Calculated properties

When nickel ditelluride in Pnnm is calculated with DFT-PBEsol (remark: without LO-TO splitting), the top zone-centre optical mode is 204 cm^-1. When ordered Ba₀.₅Ca₀.₅O in P6₃/mmc is calculated with HISS, the electron effective mass m* is 0.67 m₀. We ran r2SCAN+D3(BJ) on Zr3S4Te2 in P3m1 and found that its formation energy per atom is -1.6 eV/atom. We ran PET-OMat-S (machine-learned potential) on PdCoSi in F4̄3m and found that its K_0 is 168 GPa. When Mg2CdN2 in C2/m (on the lattice of Mg2ZnN2) is calculated with TASK, the calculated lowest direct band-gap energy E_dir is 2.095 eV. We ran rVV10 on Ba2ScAsS6 in Fm-3m and found that its calculated bandgap energy is 0.0 eV. When Al₃PtWTi in Amm2 (-1% uniaxial strain along [010]) is calculated with DFT-r2SCAN, the min. optical phonon freq. at Γ (imag. as negative) is 112.1 cm^-1. When Al3PSb2 in Imm2 is calculated with DFT-r2SCAN, the lattice parameter a is 4.198 Å, the unit cell dimension b is 12.60 Å, the lattice parameter c is 5.934 Å, the mass per unit volume is 3.760 g/cm³, the average nearest-neighbour interatomic distance is 2.479 Å and the shortest Sb–X distance (X in the first shell) is 2.644 Å. When AlB₂P₂As in Imm2 is calculated with DFT-PBEsol (remark: doubtful: the gap is so narrow that the bands may be crossed or inverted), the calculated bandgap energy is 0.1 eV. We ran DFT-PBEsol on BaPd2Si in R-3m (on the lattice of BaPd2Ga) and found that its density of states within about 0.2 eV of the Fermi energy is 0.599 states/eV per atom, its Fermi-surface average of v_F is 5.473 10⁵ m/s, its polarization-averaged intraband plasma energy is 5.617 eV, its bare in-plane plasma frequency ω_p,ab is 6.760 eV, its bulk resistivity × MFP, directional mean is 11.70 10⁻¹⁶ Ω m² and its basal-plane resistivity scaling figure of merit (ρ_0λ) is 8.178 10⁻¹⁶ Ω m². When Sc2HfN in Immm is calculated with DFT-r2SCAN, the calculated bandgap energy is 0.0 eV. When AlRbS₂ in Ama2 is calculated with DFT-PBEsol, the static dielectric constant is 9. When TiYGe in P4/nmm is calculated with DFT-PBEsol (remark: without LO-TO splitting), the top zone-centre optical mode is 272 cm^-1. We ran DFT-r2SCAN on SnAgSb in F4̄3m (+2.25% uniaxial strain along [001]) and found that its volume is 26 Å3/atom. When ordered In₀.₇₅Ga₀.₂₅Sb in Pmm2 is calculated with DFT-HSE06, the calculated lowest direct band-gap energy E_dir is 0.286 eV. We ran DFT-r2SCAN on K2TiWN4 in I-4 and found that its calculated bandgap energy is 2.3 eV. When Li₂BaSe₂ in I4/mmm is calculated with DFT-HSE06, the calculated lowest direct band-gap energy E_dir is 2.570 eV and the hole effective mass m_h* harmonically averaged over directions is 0.596 m₀. We ran DFT-r2SCAN on SrBa₂H₃O₃Br₃ in R3 (+1% uniaxial strain along [11-20]) (remark: without LO-TO splitting) and found that its top zone-centre optical mode is 3735 cm^-1. We ran DFT-r2SCAN on Al₃Ag₅ in P4/mmm and found that its volume is 16 Å3/atom. We ran DFT-r2SCAN on SnTi₂ in P6₃/mmc (at 4 GPa) and found that its min. optical phonon freq. at Γ (imag. as negative) is 78.79 cm^-1. When ordered InAs₀.₄Sb₀.₆ in R3m is calculated with DFT-PBEsol, the min. optical phonon freq. at Γ (imag. as negative) is 25.22 cm^-1. We ran DFT-PBEsol on MnSnF6 in P-1 (remark: not the ground state) and found that its min. optical phonon freq. at Γ (imag. as negative) is 73.68 cm^-1. We ran r2SCAN+D3(BJ)-ATM on GaHf₂N in R3̄m and found that its formation energy per atom is -1.2 eV/atom. We ran DFT (LDA) on CuAu-ordered CuInS2 in P-4m2 (remark: without LO-TO splitting) and found that its top zone-centre optical mode is 316 cm^-1. When CuInS2 (I-42d) is measured, the highest zone-centre phonon is 328 cm⁻¹ (infrared spectroscopy).